DFT results

Compound; Symmetry; Case; Functional; Remark; Result; measured
Y4CGe2; I4/mmm, tetragonal; -; SCAN+rVV10; doubtful: it includes the strain energy of another functional's geometry; formation energy per atom -0.81 eV/atom; -
LaHgGa; P63/mmc, hexagonal; -; r2SCAN meta-GGA; -; formation energy per atom -0.63 eV/atom; -
V3W5; Im-3m, cubic; -2.4% uniaxial strain along [111]; DFT (PBEsol); doubtful; E(ε) − E(0) 8.815 meV/atom; -
V2Pt6B; Fm-3m, cubic; -; WC; doubtful: it includes the strain energy of another functional's geometry; formation energy per atom -0.32 eV/atom; -
36H-silicon carbide; -; +3% uniaxial strain along [0001]; DFT (PBEsol); -; average volume per atom 10.6 Å³ per atom; unstrained SiC (P3m1): volume 10.33 Å³/atom (diffraction)
Nb5Te2; I4/mmm; -; OFR2; -; D(E) averaged from about 0.2 eV below to about 0.2 eV above EF 0.848 states/eV per atom; -
Hf2Ta2S5Se3; P3m1, trigonal; at 3 GPa; r2SCAN+D3(BJ); -; average volume per atom 20.4 Å³ per atom; -
InAl7N2P6; Pmm2, orthorhombic; -; r2SCAN meta-GGA; -; "lattice parameter a 3.708 Å; b-axis lattice constant 7.456 Å; c 10.46 Å; theoretical density 2.972 g/cm3; mean distance to the closest neighbouring atom 2.172 Å; shortest bond length from Al to its first coordination sphere 1.982 Å"; -
C6H3I3; P212121; at 3 GPa; rev-vdW-DF2; -; average volume per atom 15.8 Å³ per atom; C6H3I3 (P212121) at ambient pressure: volume 18.62 Å³/atom (161 K, diffraction)
C5H4N2O3S2; P-1, triclinic; -; r2SCAN+D3(BJ)-ATM; -; reciprocal of the direction-averaged inverse hole effective mass 1.883 m0; -
Sr2Sc2O5; P4/mmm, tetragonal; -1% uniaxial strain along [100]; HSE06 hybrid DFT; doubtful; reciprocal of the direction-averaged inverse hole effective mass 1.122 m0; -
Ir3Fe; P63/mmc; -; optPBE-vdW; not the ground state; net spin moment 0.63 μB/atom; -
Ba3Sr2PbO6; C2, monoclinic; on the lattice of Ba3Sr2CaO6; HSE06 hybrid DFT; -; "mean distance to the closest neighbouring atom 2.511 Å; mean Pb-site bond distance (CN = 6) 2.677 Å"; -
Mg4AuCu2Al; C2/m; -; HSE06 hybrid DFT; doubtful; formation energy per atom -0.20 eV/atom; -
BaPd2Ga; R-3m; -1.5% biaxial strain in the (0001) plane; rev-vdW-DF2; -; "D(E) averaged from about 0.2 eV below to about 0.2 eV above EF 0.469 states/eV per atom; avg. Fermi velocity vF 5.051 10⁵ m/s"; -
Sc2RuNi; Fm-3m; -; PET-OMat-S (machine-learned potential); -; "polycrystalline longitudinal sound velocity 5.473 km s⁻¹; polycrystalline shear wave velocity 2.836 km s⁻¹; Debye temperature derived from elastic moduli 373.4 K"; -
Co3PtNi4; Cm; -; EAM (force field); -; softest optical mode frequency at q = 0 (negative if unstable) 71.63 cm-1; -
Mn2CoInN; P4/mmm, tetragonal; +2% biaxial strain in the (001) plane; DFT (PBEsol); -; net spin moment 0.67 μB/atom; -
NpPt; Cmcm, orthorhombic; +3% biaxial strain in the (001) plane, other dimensions held; DFT (PBEsol); without LO-TO splitting; maximum zone-center phonon frequency (no LO-TO splitting) 109 cm-1; -
Mg8SSe7; P3m1; -; SevenNet-0 (machine-learned potential); -; "C44 16.02 GPa; Poisson's ratio (Hill) 0.330; polycrystalline longitudinal sound velocity 4.812 km s⁻¹; polycrystalline shear wave velocity 2.422 km s⁻¹; Debye temperature derived from elastic moduli 271.1 K"; -
CaPb2Hf3O9; Cmmm, orthorhombic; -; HSE06 hybrid DFT; -; computed direct band gap 4.295 eV; -
Cr3Au5; Cmmm; -; HSE06 hybrid DFT; not the ground state; "D(E) averaged from about 0.2 eV below to about 0.2 eV above EF 0.281 states/eV per atom; DOS spin polarization near EF -2.63 %; largest on-site spin moment 4.186 μB"; -
alpha-tin monoselenide; Pnma, orthorhombic; -; DD-RSH-CAM; -; "computed direct band gap 1.219 eV; median energy of optical transitions 3.220 eV"; smallest direct gap 1.3 eV (bulk)
CsNaMgPb; Ama2; -; SCAN+rVV10; -; D(E) averaged from about 0.2 eV below to about 0.2 eV above EF 0.392 states/eV per atom; -